Calculated properties

Li₂CuO₂ in C2/c, no. 15 / PBE+D3(BJ) / theoretical energy band gap: 0.00 eV
GeSiO₄ in C222₁, no. 20 / HSE06@PBE / theoretical energy band gap: 6.14 eV
CsCd₄As₃ in P4/mmm, no. 123 / DFT-PBEsol (remark: doubtful: the gap is so narrow that the bands may be crossed or inverted) / theoretical energy band gap: 0.14 eV
ZnIn₂S₄ in C2, no. 5 / DFT (LDA) / theoretical energy band gap: 1.42 eV; vs experiment: ZnIn2S4 (hexagonal, P63mc): band gap = 2.4 eV (powder, UV-vis diffuse reflectance)